Computed values

* Ba2ZnAl [Imm2, No. 44], under biaxial strain of -1.5% in the (100) plane: optB88-vdW volume 32.6 Å³ per atom
* Al5GaN5As [P1, No. 1], under biaxial strain of -2.4% in the (001) plane: PET-MAD-S 1.6 (machine-learned potential) volume 11.8 Å³ per atom
* tetrataenite (NiFe): EAM (force field) (remark: not the ground state) volume 11.3 Å³ per atom; vs observed: volume = 11.49 Å³/atom (diffraction)
* CsInTe2 [Ama2]: PET-OMAD-S (machine-learned potential) volume 48.1 Å³ per atom; vs observed: CsInTe2 (C2/c): volume = 42.56 Å³/atom (293 K, diffraction)
* CaCuAs [P-62m]: r²SCAN volume 18.9 Å³ per atom
* MoWCoNi2Si4 [C2, No. 5]: HSE06 volume 13.8 Å³ per atom
* D019 Ni3In, without spin polarization: PBEsol volume 12.5 Å³ per atom
* TlPbGeO3F [P-6m2], at 15 GPa: PET-OMAD-S (machine-learned potential) volume 16.0 Å³ per atom
* MgGaScSe2STe [P1, No. 1]: PET-MAD-S 1.6 (machine-learned potential) volume 28.2 Å³ per atom
* Si6C5Sn [P3m1, No. 156]: r2SCAN+rVV10 volume 12.7 Å³ per atom
* CsRb2RhO4 [I-4m2, No. 119], -3% axial strain in the [001] direction: PBEsol volume 19.7 Å³ per atom
* SnSi5C3Ge3 [P3m1, No. 156]: PET-MAD-S 1.6 (machine-learned potential) volume 15.4 Å³ per atom
* CaTiH6 [R-3, No. 148]: PBEsol volume 10.1 Å³ per atom
* ordered Ga0.5Al0.5P0.5As0.5 [Pmm2, No. 25], under biaxial strain of +1.5% in the (100) plane: GFN1-xTB (tight binding) volume 22.7 Å³ per atom
* Mn3STe2 [P3m1, No. 156]: MACE-MPA-0 (machine-learned potential) volume 29.6 Å³ per atom
* C2As2O6S2 [C2/c, No. 15], P = 6 GPa: rVV10 volume 13.2 Å³ per atom
* Ag2SiSe3 [Cc, No. 9]: r²SCAN volume 23.8 Å³ per atom
* ordered Li3Sr2Ta0.5Nb0.5N4 [C2, No. 5]: PBEsol volume 14.0 Å³ per atom
* PdRu6Sn4 [P3m1, No. 156], P = 6 GPa: r²SCAN (remark: doubtful) volume 16.5 Å³ per atom
* Cu2CdSnSeTe3 [Ama2, No. 40]: PET-OMat-S (machine-learned potential) volume 29.6 Å³ per atom
* sodium titanium disulfide (NaTiS2) [P-3m1, No. 164], P = 5 GPa: r²SCAN volume 17.0 Å³ per atom; vs observed: NaTiS2 (R-3m) at ambient pressure: volume = 17.87 Å³/atom (diffraction)
* ordered GaP0.2As0.8 [R-3m, No. 166]: GFN1-xTB (tight binding) volume 19.4 Å³ per atom
* Sr4Zn2N2AsP [Pm, No. 6]: r²SCAN volume 22.2 Å³ per atom
* Co5Pd2Ni5 [C2/m, No. 12], under biaxial strain of -3% in the (010) plane: PET-OMat-S (machine-learned potential) volume 11.3 Å³ per atom